PBE run on metallic rhodium (space group Fm-3m), under 7.5 GPa pressure finished: cell volume per atom = 13.7 Å³ per atom [lab value: Rh (Fm-3m) at ambient pressure: volume = 13.75 Å³/atom (diffraction)]
PBE run on PdNiGe2 (space group Pmn21), +3% axial strain along [010] at fixed cross-section finished: mean nearest-neighbour distance = 2.457 Å, shortest Ni–X distance (X in the first shell) = 2.458 Å, d_max from Ni to its first coordination shell = 3.071 Å
vdW-DF-C09 run on ScFeO3 (space group R3m) finished: average DOS within approximately ±0.2 eV of the Fermi level = 0.525 states/eV per atom, electron spin polarization in an energy window around EF = -64.62 %, largest on-site spin moment = 2.262 μ_B [lab value: ScFeO3 (R3c): ordered moment = 3.71 μB (for Fe, 5 K, neutron powder diffraction)]
PBE+U run on GdCoAl4 (space group Pmma) finished: cell parameter a = 7.637 Å, b = 4.001 Å, unit-cell parameter c = 6.782 Å
PET-OMAD-S (machine-learned potential) run on Li2ZnSnS4 (space group I-42m), +1.5% axial strain along [100] at fixed cross-section finished: strain energy = 0.926 meV atom⁻¹, uniaxial normal stress (compression negative) = 0.953 GPa
PBEsol run on SnGe11 (space group P3m1) finished: cell volume per atom = 24.9 Å³ per atom
WC run on Co2PtNiSi4 (space group Pm) finished: average DOS within approximately ±0.2 eV of the Fermi level = 0.240 states/eV per atom
PBEsol run on GeSi3O8 (space group C2/m), under 6 GPa pressure finished: d_max from O to its first coordination shell = 1.877 Å, volumetric change = -2.067 %
PET-OMat-S (machine-learned potential) run on Pb2Cd2SnTe5 (space group R3m) finished: lowest Γ-point phonon frequency excluding acoustic modes (imaginary reported as negative) = -25.25 cm-1
TPSS run on YLuO3 (space group Pm-3m) finished: conduction-band effective mass = 0.54 m₀
PBE run on TaNbTe8 (space group P422) finished: elastic modulus C44 = 12.21 GPa
PBE0+D3(BJ)-ATM run on hafnium zirconate (space group P-4m2) finished: calculated min. direct gap = 6.753 eV
GFN1-xTB (tight binding) run on marshite (cuprous iodide), relaxed from the Pc structure finished: calculated bandgap energy = 2.68 eV [lab value: band gap = 2.95 eV (sphalerite, 298 K, direct)]
PBE run on Mo6PtAl (space group Pm-3), +2.25% uniaxial strain parallel to [111] finished: calculated bandgap energy = 0.00 eV
PBE run on thallous chloride (space group Fm-3m) finished: ⟨ε∞⟩ = 4.044, static refractive index n(0) averaged over directions = 2.011, ne − no = 0.000 [lab value: TlCl (cubic, Pm-3m): refractive index = 2.247 (at 589 nm); TlCl (phase not stated): electronic permittivity = 5 (at 5 K or lower)]
PET-OMat-S (machine-learned potential) run on Mn3Fe3Sn2N2 (space group P-4m2), +1.6% biaxial strain in the (100) plane finished: strain energy = 3.588 meV atom⁻¹, average in-plane stress (σxx + σyy)/2 (tensile > 0) = 2.971 GPa